Computed values

## Sn2Zn2SeTe3 (I4/mmm, No. 139)
DFT (PBEsol) results
ΔHf: -0.21 eV per atom

## AuAgCo6In4 (P3m1, No. 156)
r2SCAN meta-GGA results
ρ: 9.976 g/cm^3
mean nearest-neighbour (NN) spacing: 2.618 Å
lattice parameter a: 4.408 Å
unit-cell parameter c: 11.05 Å
avg. 1NN shell distance (Co site): 2.850 Å

## HfRh (P4/mmm, No. 123)
DFT (PBEsol) results
stiffness matrix element C44: 59.79 GPa

## Tl3WO3F3 (R3), at 2 GPa
HSE06 hybrid DFT results
volumetric change: -6.607 %

## MnGe (P213, No. 198), -1% biaxial strain in the (111) plane
HSE06 hybrid DFT results
magnetic moment: 1.31 μ_B/atom
experiment: unstrained MnGe (cubic B20 (FeSi type), P213): saturation moment per atom 1 μB (ceramic, high-field magnetisation)

## CTe2 (Pa-3, No. 205)
r2SCAN+D3(BJ) results
conduction-band effective mass: 1.87 m0

## wurtzite CdS (P63mc), +1% uniaxial strain along [1-100]
Stillinger-Weber (force field) results
elastic strain energy: 0.805 meV atom⁻¹
uniaxial stress σ (positive in tension): 1.038 GPa

## In4NP2Sb (P3m1), P3m1 order with 10% unlike pairs
rSCAN results
average DOS within approximately ±0.4 eV of the Fermi level: 0.092 states/eV per atom

## AuLi4 (I4/m)
SevenNet-l3i5 (machine-learned potential) results
bulk modulus: 26 GPa

## Y6SiGe5 (C2, No. 5)
GAM results
volume: 22.4 Å^3/atom

## IrMgIn3 (Pm-3m, No. 221)
GW (G₀W₀@PBEsol) results
theoretical band gap Eg: 0.00 eV

## TiMoCN (R3m, No. 160)
HSE06 hybrid DFT results
theoretical band gap Eg: 0.00 eV

## C8H6Se2 (P21/c), at 1.5 GPa
HSE06+D3(BJ) results
lowest optical-branch frequency at the BZ center (negative for an imaginary mode): 41.29 cm^-1

## BaLi4Sb2 (R-3m, No. 166), +6.75% shear strain between [0001] and [11-20]
GW (G₀W₀@r2SCAN) results
theoretical band gap Eg: 1.14 eV

## C10H8Br2Cl2N2Pd (P-1, No. 2), at 2 GPa
r2SCAN+D3(BJ) results
first-shell H bond distance (max.): 1.081 Å
volumetric change: -13.20 %

## Pb5Si4C3 (Pm, No. 6), at 1 GPa
r2SCAN meta-GGA results
first-shell C bond distance (max.): 1.802 Å
volumetric change: -1.834 %

## B8 BaO
r2SCAN+D4 results
volume: 20.4 Å^3/atom

## VSe (P63/mmc)
HSE06 hybrid DFT results
remark: not the ground state; doubtful
theoretical band gap Eg: 1.17 eV

## LiY2OsO6 (P21/c, No. 14)
HSE06 hybrid DFT results
maximum atom-resolved spin moment: 2.167 Bohr magnetons

## Fe2CuCo2NiGa2 (P-4m2, No. 115)
AM05+SOC results
average DOS within approximately ±0.2 eV of the Fermi level: 0.737 states/eV per atom
maximum atom-resolved spin moment: 2.506 Bohr magnetons
maximum absolute m_orb over all atomic sites: 0.056 Bohr magnetons

## IrCr2SbO8 (Cmmm, No. 65), +0.75% uniaxial strain along [001]
r2SCAN meta-GGA results
remark: doubtful
magnetic moment: 0.33 μ_B/atom

## LuHfNO2 (Imma, No. 74)
DFT (PBEsol) results
theoretical band gap Eg: 0.70 eV

## Kr (Fm-3m, No. 225)
HSE06+D3 results
strong optical absorption onset E_onset at 10 μm⁻¹: 9.216 eV
reflectance at 589 nm: 2.283 %
refractive index at 589 nm: 1.356
extinction coefficient κ (λ = 589 nm): 0.000
refractive index at 193 nm: 1.434
extinction coefficient κ (λ = 193 nm): 0.000
experiment: Kr (solid, Fm-3m): refractive index 1.367 (at 589 nm, 67 K)

## Pd2BiTe3 (P-3m1, No. 164)
TPSS results
average DOS within approximately ±0.4 eV of the Fermi level: 0.502 states/eV per atom

## Ru3Ni (Pmm2), +1.5% biaxial strain in the (001) plane
CHGNet 0.3.0 (machine-learned potential) results
volume: 13.4 Å^3/atom

## Hf2ZnAl (P4/mmm, No. 123)
MACE-MPA-0 (machine-learned potential) results
volume: 18.4 Å^3/atom

## Cu2NiSnO4 (P2/m, No. 10), spins 90° spiral
HSE06 hybrid DFT results
remark: doubtful: the k-points may have missed a band edge, or a crossing of bands
theoretical band gap Eg: 1.94 eV

## RuAg6Pd2 (Immm, No. 71)
DFT (PBEsol) results
spin polarisation in the vicinity of the Fermi level: -55.25 %

## MgPb3S4 (R-3m)
SevenNet-l3i5 (machine-learned potential) results
arithmetic mean of the Voigt and Reuss shear moduli: 26.05 GPa
Young's modulus (Voigt–Reuss–Hill average): 68.04 GPa
stiffness matrix element C11: 84.43 GPa
stiffness matrix element C12: 41.41 GPa
stiffness matrix element C13: 45.57 GPa
stiffness matrix element C33: 93.95 GPa

## Fe3C (P6322, No. 182), -0.75% biaxial strain in the (0001) plane
DFT-LDA results
theoretical band gap Eg: 0.00 eV
experiment: unstrained Fe3C (Pnma): band gap 0 eV (a metal, no gap)

## MnPd8 (I4/mmm, No. 139)
r2SCAN meta-GGA results
spin polarisation in the vicinity of the Fermi level: -30.21 %
arithmetic mean of the Voigt and Reuss shear moduli: 62.73 GPa
Young's modulus (Voigt–Reuss–Hill average): 168.0 GPa
stiffness matrix element C11: 279.0 GPa
stiffness matrix element C12: 95.06 GPa
stiffness matrix element C13: 150.1 GPa

## HfTiO4 (P4/nmm, No. 129)
DFT (PBEsol) results
volume: 9.9 Å^3/atom